compound  space group  system  functional  remark  result  measured
cubic CaPdH₃  Pm-3m, cubic  keeping the CaNiH₃ lattice  r2SCAN  doubtful  density of states within about 0.2 eV of the Fermi energy 0.119 states/eV per atom  -
tetragonal PbZrO₃  P4mm, tetragonal  -  rev-vdW-DF2  -  hole effective mass (harmonic mean over directions) 0.549 m₀  -
monoclinic TiMo₂NbO₈  C2/m, monoclinic  -  PBEsol  not the ground state  net spin moment 0.13 Bohr magnetons per atom  -
cubic Ni₃Al  Pm-3m, cubic  keeping the Ni₃Sb lattice  r2SCAN  -  density of states within about 0.2 eV of the Fermi energy 0.641 states/eV per atom; Fermi-surface average of vF 2.847 10⁵ m/s; DOS spin polarization near EF -62.01 %; highest spin moment of any atom 0.368 Bohr magnetons  unstrained Ni3Al (cubic Cu3Au type (L1_2), Pm-3m): ordered moment = 0.075 μB (for Ni, magnetisation)
trigonal Ga₂NP  P3m1, trigonal  -  PBEsol  -  atomic volume 15.4 A^3/atom  -
orthorhombic In₄P₃As  Amm2, orthorhombic  -  LDA (VWN)  doubtful: the gap is so narrow that the bands may be crossed or inverted  calculated energy gap 0.13 eV  -
cubic SiGe₇  P-43m, cubic  -1% (110) biaxial strain  PBEsol  -  E(ε) − E(0) 2.405 meV per atom; mean in-plane normal stress in the tension-positive convention -1.697 GPa  -
monoclinic SnSi₇  Pm, monoclinic  -  PBE  -  atomic volume 22.1 A^3/atom  -
rhombohedral GaAlNAs  R3m, rhombohedral  -0.5% strain applied along the [0001] axis  PET-MAD-S 1.6 (machine-learned potential)  -  atomic volume 16.0 A^3/atom  -
tetragonal BiRuO₃  P4mm, tetragonal  -  r2SCAN  -  density of states within about 0.4 eV of the Fermi energy 0.474 states/eV per atom  -
tetragonal NaLaHf₂O₆  P4/mmm, tetragonal  under an applied pressure of 9 GPa  PBE  -  atomic volume 13.2 A^3/atom  -
monoclinic Ga₇BP₈  Pm, monoclinic  -  r2SCAN  without LO-TO splitting  highest-frequency Γ mode without LO–TO splitting 622 cm^-1  -
hexagonal Ta₂Al₃C₄  P6₃/mmc, hexagonal  -  SevenNet-l3i5 (machine-learned potential)  -  elastic constant C44 72.14 GPa; isotropic Poisson ratio (VRH) 0.360; aggregate compressional wave velocity VP 6.036 km/s; polycrystalline transverse sound velocity 2.824 km/s; θD from elastic constants 421.3 K  -
cubic Pb₂TiSnO₆  Fm-3m, cubic  -1% strain applied along the [110] axis  PET-MAD-S 1.6 (machine-learned potential)  -  atomic volume 12.8 A^3/atom  -
YGaAlN3  Imm2  at 4 GPa  PET-MAD-S 1.6 (machine-learned potential)  -  atomic volume 10.7 A^3/atom  -
tetragonal Pb₂SSe  P4mm, tetragonal  -  r2SCAN  doubtful: it includes the strain energy of another functional's geometry  relative energy E_rel (reference: P4/nmm structure) 3.09 meV per atom  -